Task: estimate the PBE result for a MoP2(100) slab [C2/m, No. 12] (thickness t = 14.7 Å).
Answer: density of states within about 0.2 eV of the Fermi level 0.339 states/eV per atom

Measurements on Fe6HfGe6 (P6/mmm) find a = 5.016, c = 8.038 Å (diffraction).
Task: estimate the PBEsol result for Fe6HfGe6 [P6/mmm, No. 191] (remark: not the ground state).
Answer: lattice constant a 4.952 Å, lattice constant c 7.924 Å, density 9.368 g/cm³, mean distance to the nearest neighbour 2.471 Å and shortest distance between two atoms 2.435 Å

Task: estimate the PBE result for P incorporated on the S sublattice (P_S) (next to 3 Be and 1 Zn) in ZnBeS2 [P3m1, No. 156] (-3% (0001) epitaxial strain, dopant fraction 1/18).
Answer: lattice constant a 3.531 Å, lattice constant c 6.140 Å, mean distance from the doped site to its 4 nearest neighbours 2.170 Å and change in volume per atom 0.402 %

Task: estimate the r2SCAN+rVV10 result for neutral antisite Hf on the Pt sublattice (Hf_Pt) in a sheet of PtZrHfS6 (cell size N_atoms = 36).
Answer: calculated widest gap near the Fermi level 1.416 eV and calculated gap between filled and empty levels 1.416 eV

Task: estimate the PBE+D3(BJ) result for a GeSiO4(010) slab [P2_1/c, No. 14] (thickness t = 6.5 Å).
Answer: calculated band gap 2.94 eV

Task: estimate the LDA result for Sb incorporated on the Te sublattice (Sb_Te) in GaIn3TeSe3 [P3m1, No. 156] (1 of 4 replaced) (remark: doubtful).
Answer: net spin moment of the cell 0.412 μB and largest spin moment on one atom 0.062 μB

Q: What does LDA give for a CuO(101) slab [P4_2/mmc, No. 131] (thickness t = 10.0 Å)?
A: The density of states within about 0.2 eV of the Fermi level is 0.593 states/eV per atom.

Q: What does PBE give for neutral antisite Pt on the Ni sublattice (Pt_Ni) in PtNiF6 [R-3, No. 148] (cell size N_atoms = 32) (remark: doubtful: the moment doesn't fit the electron count, so bands are partly filled on this k-mesh)?
A: The net spin moment of the cell is 5.673 μB and the largest spin moment on one atom is 1.722 μB.

Task: estimate the PBEsol result for PtRh [P4/mmm, No. 123].
Answer: density of states within about 0.2 eV of the Fermi level 1.744 states/eV per atom

Q: What does LDA give for a neutral Cu-on-W antisite in TaWCo3Cu [R3m] (24-atom cell, from the pure elements)?
A: The defect formation energy is 0.08 eV.

Q: What does PBEsol give for a neutral Sc-on-Al antisite in ScAlN2 [P4/mmm] (32-atom cell, from the pure elements)?
A: The defect formation energy is -2.10 eV.

Task: estimate the PBE result for a Ga3AlN4(010) slab [Cm, No. 8] (thickness t = 4.8 Å).
Answer: electron affinity 4.15 eV